Compound & Space group & Case & Functional & Remark & Result & lab value \\
\hline
L12 TiAl3 & Pm-3m & -0.5% uniaxial strain along [110] & PET-OMAD-S (machine-learned potential) & without LO-TO splitting & highest phonon wavenumber at q = 0 (without LO–TO splitting) 340 cm^-1 & - \\
rock salt TiC & - & uniaxial ε_[110] = +1.5%, ε$_{⊥}$ = 0 & r2SCAN & - & lowest Γ-point phonon frequency excluding acoustic modes (imaginary reported as negative) 484.1 cm^-1 & - \\
Pt3Rh & P63/mmc & - & r2SCAN & - & electronic DOS in a window of about ±0.2 eV centered on the Fermi energy 1.833 states/eV per atom & - \\
SrCoO$_{6}$Br & P312 & -0.5% [0001] uniaxial strain & r2SCAN & - & mean lateral strain ε$_{lat}$ 0.078 % & - \\
InNH$_{2}$ & P3m1 & - & r²SCAN+D3(BJ) & - & calculated energy band gap 2.28 eV & - \\
TiCrN$_{2}$ & P4/mmm & - & r2SCAN & - & electronic DOS in a window of about ±0.4 eV centered on the Fermi energy 0.302 states/eV per atom; degree of spin polarisation around E$_{F}$ -18.26 % & - \\
RbAgTe & P-6m2 & - & PET-MAD-S 1.6 (machine-learned potential) & - & elastic tensor component C$_{44}$ 10.16 GPa; VRH Poisson's ratio 0.274; longitudinal wave velocity of the polycrystalline aggregate 3.010 km/s; polycrystalline transverse sound velocity 1.679 km/s; elastic Debye temperature θ$_{D}$ 170.4 K & - \\
Zr$_{4}$AsC$_{2}$S & P-6m2 & - & PBEsol & - & electronic DOS in a window of about ±0.2 eV centered on the Fermi energy 0.406 states/eV per atom; arithmetic mean of the Voigt and Reuss shear moduli 110.8 GPa; Hill Young's modulus E$_{H}$ 274.9 GPa; elastic tensor component C$_{11}$ 286.4 GPa; elastic tensor component C$_{12}$ 101.3 GPa; elastic tensor component C$_{13}$ 126.1 GPa & - \\
BaScLiSSe$_{2}$ & Cmcm & - & r2SCAN & without LO-TO splitting & highest phonon wavenumber at q = 0 (without LO–TO splitting) 438 cm^-1 & - \\
TiMoAgAl & Pmmm & - & r2SCAN & - & formation energy from the elements -0.14 eV per atom & - \\
YAl$_{2}$Ge$_{2}$ & P-3m1 & - & MS2 & doubtful: it includes the strain energy of another functional's geometry & formation energy from the elements -0.46 eV per atom & - \\
alpha′-Ag$_{3}$In & - & [001]–[110] shear strain: +2.25% & HISS & without LO-TO splitting & highest phonon wavenumber at q = 0 (without LO–TO splitting) 150 cm^-1 & - \\
TiAl3-type TaNi$_{3}$ & - & (001) in-plane biaxial strain of -3.6%, no out-of-plane cell relaxation & PET-OMat-S (machine-learned potential) & - & strain energy 54.38 meV per atom; mean in-plane stress σ$_{∥}$ (positive = tensile) -21.67 GPa & - \\
cubic Laves phase LaPt$_{2}$ & - & - & r2SCAN & - & calculated density 14.69 g/cm³; nearest-neighbor distance averaged over all atoms 2.924 Å; cell parameter a 7.821 Å; Pt-site bond length averaged over the 6 nearest neighbours 2.765 Å & a = 7.781 Å (diffraction) \\
Zr$_{3}$GeO$_{8}$ & C2/m & - & rigid-ion Morse (force field) & without LO-TO splitting & highest phonon wavenumber at q = 0 (without LO–TO splitting) 955 cm^-1 & - \\
SrAlGaB2O7 & R3 & - & HSE06 & - & calculated energy band gap 6.11 eV & - \\
ordered K$_{0.5}$Rb$_{0.5}$GaF$_{3}$ & P1 & - & DD-RSH-CAM & - & calculated energy band gap 9.11 eV & - \\
Ru$_{4}$NiPdAl$_{4}$ & Amm2 & -1.5% [001] uniaxial strain & PBEsol & without LO-TO splitting & highest phonon wavenumber at q = 0 (without LO–TO splitting) 370 cm^-1 & - \\
MoV$_{2}$S$_{6}$ & R-3 & in the MoSn$_{2}$S$_{6}$ lattice & rVV10+SOC & - & magnetic moment 0.44 μB/atom & - \\
SiO2 & P6322 & - & B1WC & - & lowest Γ-point phonon frequency excluding acoustic modes (imaginary reported as negative) 17.52 cm^-1 & - \\
Ru$_{3}$TiAl$_{2}$ & P-3m1 & - & LDA & - & bulk modulus B$_{0}$ 238 GPa & - \\
AlYGaSn & Pmmm & - & PBEsol & - & lowest Γ-point phonon frequency excluding acoustic modes (imaginary reported as negative) 42.80 cm^-1 & - \\
GaTaO$_{4}$ & F-43m & - & MS-B86bl & - & conduction-band effective mass 0.82 m0 & - \\
BeZnS$_{2}$ & I-42d & - & SevenNet-l3i5 (machine-learned potential) & - & formation energy from the elements -0.93 eV per atom & - \\
VIrPb & F-43m & - & r2SCAN & without LO-TO splitting & highest phonon wavenumber at q = 0 (without LO–TO splitting) 176 cm^-1 & - \\
NbSi & Cmcm & - & rSCAN & - & electronic DOS in a window of about ±0.2 eV centered on the Fermi energy 0.512 states/eV per atom; mean magnitude of the group velocity on the Fermi surface 5.434 10⁵ m/s & - \\
Zr$_{3}$ScAg$_{4}$ & I4mm & - & PBEsol & without LO-TO splitting & highest phonon wavenumber at q = 0 (without LO–TO splitting) 233 cm^-1 & - \\
CsLiTeBr$_{4}$Cl$_{2}$ & C2 & - & PBEsol & doubtful & hole effective mass (harmonic mean over directions) 5.876 m0 & - \\
BiSF & P6$_{3}$mc & - & LDA & - & formation energy from the elements -1.28 eV per atom & - \\
CdSn2I6 & C2/m & +0.5% uniaxial strain along [100] & rVV10 & - & average volume per atom 40.0 A^3/atom & - \\
GaAs & - & - & PBEsol & - & mean κ$_{lat}$ (T = 300 K) 37.73 W/m-K; isotopically pure lattice thermal conductivity κ$_{pure}$ at room temperature, averaged over x, y and z 38.51 W/m-K & thermal conductivity = 0.46 W/(cm K) (high resistivity) \\
NiRe$_{2}$O$_{8}$ & P-3m1 & biaxially strained by +2% in the (0001) plane & HSE06 & - & calculated energy band gap 5.00 eV & - \\